DFT results

Task: estimate the LDA result for monoclinic NaNiO2.
Answer: lattice constant a 5.303 Å, lattice constant b 2.789 Å, lattice constant c 5.416 Å and cell angle β 111.05 degrees
Experimentally, it has a = 5.321, b = 2.844, c = 5.582 Å (powder diffraction, on the paper's own axes).

Q: What does GGA-PBEsol give for Sr2SnS3F2 in Pnma?
A: The lattice constant b is 18.805 Å and the lattice constant c is 5.887 Å.
When it is measured, a = 5.936, b = 18.842, c = 5.949 Å (diffraction, on the paper's own axes).

Task: estimate the G0W0 from r2SCAN result for rock-salt BaO in Fm-3m (on the r2SCAN structure).
Answer: calculated band gap 3.85 eV
As measured, it has a band gap of 3.9 eV.

Task: estimate the GGA-PBE result for monoclinic MoO2.
Answer: volume 11.2 Å³/atom
Measurements on MoO2 (P21/c) find a volume of 10.83 Å³/atom (diffraction).

Task: estimate the PBE0 result for HgCdSBr in Cmmm.
Answer: calculated band gap 0.00 eV
In the lab, HgCdSBr (orthorhombic) shows a band gap of 2.41 eV.

Q: What does SCAN give for MgCu2-type CePt2 (remark: in its own antiferromagnetic order)?
A: The net magnetic moment is 0.00 μB/atom.

Task: estimate the HSE06+D3 result for SbSBr in Pnma.
Answer: calculated least direct gap 2.55 eV
In experiments on SbSBr (Pnma), the band gap is 2.2 eV.

Task: estimate the r2SCAN with independent particles and G0W0's gap, at 589 nm result for LiH in Fm-3m (on the r2SCAN structure).
Answer: refractive index 1.83 and birefringence 0.000
As measured, it has a refractive index of 1.9847 (at 589.2 nm, 298 K, prism refraction).

Q: What does MS2 give for BaMnF4 in Cmc21?
A: The lattice constant a is 4.237 Å, the lattice constant b is 15.111 Å and the lattice constant c is 5.963 Å.
Experiment gives it a = 4.22, b = 15.1, c = 6 Å (255 K, diffraction, on the paper's own axes).

Task: estimate the optB88-vdW result for BaMn2P2 in I4/mmm.
Answer: lattice constant a 3.941 Å and lattice constant c 12.818 Å
As measured, BaMn2P2 (I4/mmm) has a = 4.038, c = 13.065 Å (ThCr2Si2-type tetragonal, 300 K, powder XRD).

Q: What does GGA-PBE give for cubic BAs?
A: The bulk modulus is 132 GPa.
Measurements on it find a bulk modulus of 148 GPa (cubic).

Task: estimate the r2SCANh result for KTaO3 in Pm-3m.
Answer: volume 12.6 Å³/atom
Experimentally, it has a volume of 12.69 Å³/atom (298 K, diffraction).